| compound | symmetry | case | method | result | experimental value |
|---|---|---|---|---|---|
| LaZn2Al2 | #139 | - | r2SCAN meta-GGA | average volume per atom 19.8 Å³ per atom | volume = 20.29 Å³/atom (diffraction) |
| Ca2Pd3 | #71 | - | r2SCAN meta-GGA | net magnetic moment μ 0.00 μB/atom | - |
| Zr5Si3N | #193 | - | r2SCAN meta-GGA | net magnetic moment μ 0.00 μB/atom | - |
| CaNi4B | #191 | - | r2SCAN meta-GGA | net magnetic moment μ 0.00 μB/atom | - |
| NaMg2Sb2 | P-3m1 | no spin | r2SCAN meta-GGA | theoretical band gap Eg 0.00 eV | - |
| Ba3HBr5 | #38 | - | HSE06 hybrid DFT | theoretical band gap Eg 4.31 eV | - |
| LuCuS2 | P3m1 | - | r2SCAN meta-GGA | formation energy -1.56 eV per atom | - |
| Cs5AuBi2 | #166 | - | HSE06 hybrid DFT | theoretical min. direct gap 1.57 eV | - |
| PbTeO3 | P41 | - | r2SCAN+rVV10 | crystal density 7.63 g/cm^3; energy above the convex hull of competing phases -13 meV per atom; atomization energy per atom 4.10 eV per atom | PbTeO3 (plumbotellurite): density = 7.16 g/cm³ (X-ray) |
| BaRu2Sb2 | #139 | - | r2SCAN+rVV10 | crystal density 8.04 g/cm^3; energy above the convex hull of competing phases 58 meV per atom; atomization energy per atom 4.76 eV per atom; DOS at EF 0.32 per eV per atom | - |
| AgHgNO3 | #44 | - | DD-r2SCANH with spin-orbit coupling | theoretical band gap Eg 3.04 eV | - |
| ilmenite-type magnesium metastannate | - | - | a calculation of effective masses (r2SCAN on HSE06's structure, without spin-orbit coupling) | average effective mass of holes 2.63 mₑ; m*_DOS,e 0.32 mₑ; lightest principal electron mass 0.32 mₑ; heaviest principal electron mass 0.34 mₑ; splitting between the lowest and next conduction bands at the conduction band minimum 3.35 eV; hole density-of-states effective mass 8.95 mₑ | - |
| CaHgF4 | Pmmn | temperature: 300 | Boltzmann equation in PET-MAD, on a structure that the potential relaxed and DFT didn't | off-diagonal share of the lattice thermal conductivity at 300 K in an MLIP-based BTE calculation 29 %; Γ_4ph/Γ_total of heat-carrying modes (300 K, BTE, ML potential) 12 %; phonon mean free path at 50% cumulative lattice thermal conductivity at 300 K (BTE, machine-learning potential) 5.2 nm | - |
| MoAs2Te2 | #156 | - | DD-r2SCANH with spin-orbit coupling | theoretical band gap Eg 1.23 eV | - |
| HgScGaI6 | P312 | - | r2SCAN+rVV10 | net magnetic moment μ 0.00 μB/atom | - |
| Sr2ZnAlGe2 | #187 | - | r2SCAN meta-GGA | crystal density 4.55 g/cm^3; energy above the convex hull of competing phases 10 meV per atom; atomization energy per atom 3.32 eV per atom; DOS at EF 0.31 per eV per atom | - |